Ni<sub>2</sub>PtPdCo<sub>2</sub> [P3m1] (-0.8% strain applied along the [0001] axis) was studied in GGA-PBEsol, where its average volume per atom equals 12.1 A^3/atom.

Within GGA-PBEsol, BiFeO<sub>3</sub> (bismuth iron oxide) [R3m] (at 4 gigapascals) is found to have an average volume per atom of 11.2 A^3/atom. When BiFeO3 (R3c) at ambient pressure is measured, the volume is 12.46 Å³/atom (298 K, diffraction).

Within PBEsol+D3, lonsdaleite (C) [P63/mmc] (at 6 GPa) is found to have an average volume per atom of 5.5 A^3/atom. In the lab, C (P63/mmc) at ambient pressure shows a volume of 5.66 Å³/atom (diffraction).

ordered W<sub>0.5</sub>Mo<sub>0.5</sub>Si<sub>2</sub> [Cmme] was studied in optB88-vdW, where its average volume per atom equals 14.0 A^3/atom.

Al<sub>4</sub>FeHgSe<sub>8</sub> [F-43m] was studied in MACE-MPA-0 (machine-learned potential), where its average volume per atom equals 22.6 A^3/atom.

Within GGA-PBE, ordered Si<sub>0.5</sub>Ge<sub>0.5</sub> [Cm] (at 3 gigapascals) is found to have an average volume per atom of 22.1 A^3/atom.

Within EAM (force field), WTi [P2<sub>1</sub>/m] (under biaxial strain of +0.5% in the (001) plane) is found to have an average volume per atom of 17.0 A^3/atom.

Al<sub>3</sub>Ta<sub>2</sub>C<sub>4</sub> [P6<sub>3</sub>/mmc] (at 5 gigapascals) was studied in GGA-PBEsol, where its average volume per atom equals 10.8 A^3/atom.

Within GGA-PBEsol, ordered W<sub>0.5</sub>Mo<sub>0.5</sub>O<sub>3</sub> [P4/nmm] (under biaxial strain of -1.5% in the (001) plane) is found to have an average volume per atom of 13.8 A^3/atom.

PtNi<sub>3</sub>Si<sub>4</sub> [Pm] (+2.4% strain applied along the [001] axis) was studied in PET-OMAD-S (machine-learned potential), where its average volume per atom equals 12.7 A^3/atom.

Within GGA-PBE, B6P [R-3m] is found to have an average volume per atom of 8.8 A^3/atom.

Within GFN1-xTB (tight binding), 2H-tungsten(IV) selenide [P6<sub>3</sub>/mmc] (under biaxial strain of -3% in the (0001) plane) is found to have an average volume per atom of 17.9 A^3/atom. As measured, unstrained WSe2 (P63/mmc) has a volume of 20.26 Å³/atom (diffraction).